At the r2SCAN meta-GGA level, AuCu3-type YTl<sub>3</sub> shows a lattice constant a of 4.733 Å, a density of 10.99 g/cm³, a mean distance to the nearest neighbour of 3.347 Å and a shortest distance between two atoms of 3.347 Å. Measurements on it find a = 4.68 Å (diffraction).
According to r2SCAN meta-GGA, Ba5Rh2Au (space group Fmmm) has a lattice constant a of 11.86 Å, a lattice constant b of 11.88 Å and a lattice constant c of 15.56 Å.
According to r2SCAN meta-GGA, Sc3GeTe2 (space group Fddd) has a lattice constant a of 8.199 Å, a lattice constant b of 11.56 Å, a lattice constant c of 24.38 Å, a density of 5.321 g/cm³, a mean distance to the nearest neighbour of 2.779 Å and a shortest distance between two atoms of 2.707 Å.
According to r2SCAN meta-GGA, Mg<sub>3</sub>Pd<sub>4</sub>In<sub>2</sub> (space group P-3m1) has a lattice constant a of 4.527 Å and a lattice constant c of 8.618 Å.
At the r2SCAN meta-GGA level, Y<sub>4</sub>Ag<sub>2</sub>ZnAl (space group R-3m) shows a lattice constant a of 5.120 Å, a lattice constant c of 25.05 Å, a density of 5.815 g/cm³, a mean distance to the nearest neighbour of 3.103 Å and a shortest distance between two atoms of 3.079 Å.
According to DFT (PBEsol), Pb3Sn2S2Te3 (space group Cm) has a lattice constant a of 7.550 Å, a lattice constant b of 4.361 Å, a lattice constant c of 17.93 Å, a density of 7.421 g/cm³, a mean distance to the nearest neighbour of 3.014 Å and a β of the conventional cell of 98.06 °.
At the r2SCAN meta-GGA level, gold replacing indium (AuIn) in Ag<sub>9</sub>ZnIn<sub>2</sub> (space group P4/mmm) (1 in 4) shows a lattice constant a of 4.116 Å, a lattice constant c of 12.44 Å, a mean distance from the doped site to its 12 nearest neighbours of 2.928 Å and a change in volume per atom of -0.944 %.
According to DFT (PBEsol), La<sub>6</sub>UO<sub>12</sub> (space group R-3) has a lattice constant a of 10.39 Å and a lattice constant c of 9.909 Å. Experimentally, it has a = 10.468, c = 9.982 Å (diffraction).
According to r2SCAN meta-GGA, RhCu<sub>2</sub>Al<sub>3</sub> (space group P-3m1) has a lattice constant a of 4.184 Å, a lattice constant c of 5.159 Å, a density of 6.600 g/cm³, a mean distance to the nearest neighbour of 2.549 Å and a shortest distance between two atoms of 2.535 Å.
According to HSE06 hybrid DFT, ordered PbS<sub>0.25</sub>Te<sub>0.75</sub> (space group C2/m) has a lattice constant a of 7.805 Å, a lattice constant b of 4.507 Å, a lattice constant c of 14.95 Å, a density of 7.972 g/cm³, a mean distance to the nearest neighbour of 3.163 Å and a mean distance from Te to its 6 nearest neighbours of 3.240 Å.
According to r2SCAN meta-GGA, tin replacing niobium (SnNb) in WC-type niobium(III) nitride (1 in 18) has a lattice constant a of 2.959 Å, a lattice constant c of 2.896 Å, a mean distance from the doped site to its 6 nearest neighbours of 2.366 Å and a change in volume per atom of 1.117 %.
At the DFT (PBEsol) level, HfSnS<sub>2</sub> (space group R-3m) shows a lattice constant a of 3.475 Å and a lattice constant c of 26.06 Å.
According to r2SCAN+rVV10, Se substituting for Te (site 4 of 5) in Sc2Ge2Te5 (space group R3m) (1 in 20) has a lattice constant a of 4.073 Å, a lattice constant c of 54.17 Å, a mean distance from the doped site to its 3 nearest neighbours of 2.618 Å and a change in volume per atom of -0.647 %.
According to r2SCAN meta-GGA, Si substituting for Pb in tetragonal PbTiO3 (space group P4mm) (1 in 8) has a lattice constant a of 3.802 Å, a lattice constant c of 4.624 Å and a change in volume per atom of 0.923 %.
According to r2SCAN meta-GGA, CsNiC<sub>2</sub>N<sub>2</sub>Br (space group I4/mmm) has a lattice constant a of 7.129 Å, a lattice constant c of 11.50 Å, a density of 3.675 g/cm³, a mean distance to the nearest neighbour of 1.828 Å and a mean distance from Ni to its 4 nearest neighbours of 1.937 Å.
At the r2SCAN meta-GGA level, LaCO (space group C2/m) shows a lattice constant a of 7.081 Å, a lattice constant b of 3.997 Å, a lattice constant c of 7.345 Å, a density of 5.358 g/cm³, a mean distance to the nearest neighbour of 2.018 Å and a β of the conventional cell of 95.52 °.
According to DFT (PBEsol), In substituting for Zn in Ta2FeIr2NiZn2 (space group P-4m2) (1 in 8) has a lattice constant a of 4.003 Å, a lattice constant c of 6.942 Å, a mean distance from the doped site to its 12 nearest neighbours of 2.762 Å and a change in volume per atom of 1.348 %.
According to r2SCAN meta-GGA, Ni<sub>6</sub>Zn<sub>2</sub>C (space group Fm-3m) has a lattice constant a of 7.226 Å, a density of 8.714 g/cm³, a mean distance to the nearest neighbour of 2.010 Å and a shortest distance between two atoms of 1.854 Å.
According to r2SCAN meta-GGA, monostrontium ruthenate (space group C222<sub>1</sub>) has a lattice constant a of 5.589 Å, a lattice constant b of 9.606 Å and a lattice constant c of 9.354 Å.
At the r2SCAN meta-GGA level, Hf<sub>2</sub>Zr<sub>5</sub>C<sub>3</sub>N<sub>4</sub> (space group Cm) shows a lattice constant a of 5.663 Å, a lattice constant b of 3.270 Å and a lattice constant c of 18.79 Å.
At the DFT (PBEsol) level, FePd<sub>2</sub>Au (space group P4/mmm) shows a lattice constant a of 2.766 Å and a lattice constant c of 7.583 Å.
According to r2SCAN meta-GGA, germanium replacing tellurium (GeTe) in magnesium telluride (space group F-43m) (1 in 16) has a lattice constant a of 6.455 Å, a mean distance from the doped site to its 4 nearest neighbours of 2.731 Å and a change in volume per atom of -0.474 %.
According to r2SCAN meta-GGA, HfWO4 (space group I41md) has a lattice constant a of 6.832 Å, a lattice constant c of 6.095 Å, a density of 9.952 g/cm³, a mean distance to the nearest neighbour of 1.994 Å and a shortest distance between two atoms of 1.940 Å.
At the HSE06 hybrid DFT level, zinc replacing carbon (ZnC) in copper(I) tetracyanoborate (space group P-43m) (1 in 16) shows a lattice constant a of 5.505 Å, a mean distance from the doped site to its nearest neighbour of 1.848 Å and a change in volume per atom of 3.578 %.
According to r2SCAN meta-GGA, In2AsSb (space group P4/nmm) has a lattice constant a of 5.788 Å and a lattice constant c of 6.391 Å.
According to r2SCAN meta-GGA, silicon replacing gallium (SiGa) (site 1 of 3) in InGa<sub>5</sub>P<sub>4</sub>As<sub>2</sub> (space group C222) (1 in 10) has a lattice constant a of 5.634 Å, a lattice constant b of 16.56 Å, a lattice constant c of 5.634 Å, a mean distance from the doped site to its 4 nearest neighbours of 2.353 Å and a change in volume per atom of -0.098 %.
According to r2SCAN meta-GGA, iridium replacing cobalt (IrCo) in cobalt distannide (space group I4/mcm) (1 in 8) has a lattice constant a of 6.333 Å, a lattice constant c of 5.464 Å, a mean distance from the doped site to its 10 nearest neighbours of 2.776 Å and a change in volume per atom of 1.390 %.
According to r2SCAN meta-GGA, calcium replacing magnesium (CaMg) in MgGa<sub>2</sub>Te<sub>4</sub> (space group I-4) (1 in 5) has a lattice constant a of 6.311 Å, a lattice constant c of 11.73 Å, a mean distance from the doped site to its 4 nearest neighbours of 3.034 Å and a change in volume per atom of 2.124 %.
According to r2SCAN meta-GGA, tellurium replacing sulfur (TeS) (site 4 of 4) in a sheet of Hf<sub>3</sub>TiS<sub>4</sub>Se<sub>4</sub> (1 in 12) has a lattice constant a of 3.683 Å, a lattice constant b of 12.70 Å, a height between the outermost atoms of 3.574 Å, a mean distance from the doped site to its 3 nearest neighbours of 2.906 Å and a change in area per atom of 0.736 %.
According to r2SCAN meta-GGA, molybdenum replacing titanium (MoTi) in tetragonal dimagnesium titanate (1 in 4) has a lattice constant a of 5.983 Å, a lattice constant c of 8.468 Å, a mean distance from the doped site to its 6 nearest neighbours of 2.041 Å and a change in volume per atom of 1.203 %.
At the r2SCAN meta-GGA level, an Al-on-Bi substitution (site 1 of 2) in rhombohedral BaBiO3 (1 in 8) shows a lattice constant a of 6.078 Å, a lattice constant c of 14.82 Å, a mean distance from the doped site to its 6 nearest neighbours of 2.003 Å and a change in volume per atom of -4.646 %.
At the r2SCAN meta-GGA level, SrPdIn (space group Pnma) shows a lattice constant a of 7.623 Å, a lattice constant b of 4.587 Å, a lattice constant c of 8.568 Å, a density of 6.849 g/cm³, a mean distance to the nearest neighbour of 2.951 Å and a mean distance from Pd to its 9 nearest neighbours of 3.075 Å.